PET-OMAD-S (machine-learned potential) predicts that ordered HgAl1.5In0.5Se4 (C2, no. 5) has an incompressibility of 33 GPa. PBE gives Zr replacing Ta in ordered Ta0.5Nb0.5P (Imm2, no. 44) (1 in 9) (remark: doubtful: it includes the strain energy of another functional's geometry) a substitutional energy of -0.48 eV. r2SCAN predicts that the (110) surface of W (Im-3m) (11.3 Å film) has an E_vac − EF of 4.82 eV. Experimentally, it has a work function of 5.1 eV (single crystal, (110) face, relative to W foil reference taken as 4.55 eV). revTPSS predicts that Pb3SSe2(001) (Immm, no. 71) (19.2 Å film) has an electron affinity of 4.18 eV. PBE predicts that W3TaGeSi7 (Cm, no. 8) has a mean density of states in a window of roughly ±0.4 eV centred on EF of 0.220 states/eV per atom. LDA predicts that neutral F at an interstitial site in Sn3TiO8 (C222, no. 21) (36-atom cell, from the pure elements) (remark: doubtful: it includes the strain energy of another functional's geometry) has an energy of formation of -0.17 eV. PBE+D3(BJ) gives ordered In0.5Ga0.5N(11-20) (P3m1, no. 156) (6.7 Å film) an E_vac − E_VBM of 5.49 eV. RPBE gives PdPtSi2(010) (Pmc2_1, no. 26) (6.0 Å film) an E_vac − EF of 4.58 eV. r2SCAN+rVV10 predicts that a neutral Pd vacancy in PdK2C2 (P-3m1, no. 164) (30-atom cell) has a theoretical largest gap near EF of 1.690 eV and a theoretical energy gap between occupied and unoccupied states of 1.690 eV. In experiments on PdK2C2 (P-3m1), the optical gap is 2.55 eV (at the absorption edge's inflection point, at an unstated temperature, by diffuse reflectance, on a powder). PBE gives monoclinic zirconium dioxide(010) (10.4 Å film) an electron affinity of 1.65 eV. In the lab, ZrO2 (phase not stated) shows an electron affinity of 2.07 eV. PBEsol gives L21 InMnNi2(110) (4.2 Å film) a nearest-neighbor distance averaged over all atoms of 2.470 Å, a distance between the top and bottom atomic planes of the slab of 2.757 Å and a smallest interatomic separation of 2.415 Å. r2SCAN gives AlBAs2(11-20) (R3m, no. 160) (9.3 Å film) a theoretical band gap of 0.68 eV. PBE+D3(BJ) gives a 2D slab of BiSbSeTe2 (R3m, no. 160) (1 layer) a formation energy of -0.16 eV/atom. LDA predicts that a neutral Pd vacancy in Heusler Pd2LiGe (Fm-3m, no. 225) (32-atom cell) has a mean density of states in a window of roughly ±0.4 eV centred on EF of 0.409 states/eV per atom. PBEsol predicts that ordered CsCd0.5Hg0.5Br3 (P-3m1, no. 164) has a theoretical density of 5.148 g/cc, a nearest-neighbor distance averaged over all atoms of 2.983 Å, an a-axis lattice constant of 7.632 Å, a unit-cell parameter c of 6.767 Å, a mean Cd–neighbor distance (6 nearest neighbors) of 2.769 Å and a mean Hg–neighbor distance (6 nearest neighbors) of 2.811 Å. PBEsol predicts that Ti3LiS6 (P-3m1, no. 164) has a mean density of states in a window of roughly ±0.4 eV centred on EF of 0.348 states/eV per atom. PBEsol gives a (11-20) film of LiPd (about 10 Å thick, with Ag for the outermost Li) a theoretical band gap of 0.00 eV. PBE gives Al substituting for Ge (site 2 of 2) in 4H-Ge (P63/mmc) (1 in 32) a substitutional energy of 0.26 eV. PBEsol gives Mg substituting for Li in ferroelectric LiTaO3 (R3c) (1 in 8) an a-axis lattice constant of 5.163 Å, a unit-cell parameter c of 13.83 Å, a mean dopant–neighbour distance over the 6 closest atoms of 2.117 Å and a ΔV_atom/V_atom of 1.108 %. LDA gives a 2D slab of germanium diselenide (GeSe2) an E_vac − EF of 5.80 eV. PBEsol gives a neutral C antisite on the Se site in PbMgCSe (R3m, no. 160) (28-atom cell) a mean density of states in a window of roughly ±0.4 eV centred on EF of 0.376 states/eV per atom. LDA gives a (0001) thin film of germania (GeO2) (about 10 Å thick, with Se for the outermost O) (remark: doubtful: the gap is so narrow that the bands may be crossed or inverted) a theoretical band gap of 0.05 eV. PBE predicts that GaScO3(100) (C2/m, no. 12) (6.3 Å film) has a theoretical band gap of 3.70 eV. r2SCAN predicts that α-diniobium carbide(100) (Pnma, no. 62) (21.7 Å film) has a theoretical band gap of 0.00 eV. In the lab, bulk NbC0.5 (alloy, orthorhombic) shows a band gap of 0 eV (a metal, no gap). PBE+D4 gives N substituting for O (3-fold site) in InAlO3 (Imma) (16.7% N) a total magnetic moment per cell of 1 μ_B and a maximum atom-resolved spin moment of 0.541 μ_B. PBEsol predicts that TaTiC2(11-20) (R-3m, no. 166) (4.6 Å film) has a mean density of states in a window of roughly ±0.2 eV centred on EF of 0.526 states/eV per atom. PBE+D3(BJ) gives a 2D slab of 3R-molybdenum disulphide (4 layers) a theoretical minimum direct band gap of 1.544 eV. r2SCAN gives Pt5La (P6/mmm, no. 191) an a-axis lattice constant of 5.421 Å and a unit-cell parameter c of 4.407 Å. In the lab, it shows a = 5.393, c = 4.381 Å (polycrystal, X-ray diffraction). LDA gives ordered PdSi0.5Ge0.5(010) (Pmc2_1, no. 26) (6.2 Å film) a mean density of states in a window of roughly ±0.2 eV centred on EF of 0.460 states/eV per atom. rigid-ion Morse (force field) predicts that GeTiO4(100) (P-42_1m, no. 113) (9.1 Å film) has a specific surface energy of 1.94 J m⁻². PBE+D3(BJ) gives Bi replacing Te in ReNbS3Te (P3m1, no. 156) (1 in 4) a substitutional energy of -0.08 eV. LDA predicts that I substituting for Se (site 4 of 4) in Hf2ZrSe4Te2 (P3m1) (1 in 16) (remark: doubtful: it includes the strain energy of another functional's geometry) has a substitutional energy of 0.14 eV.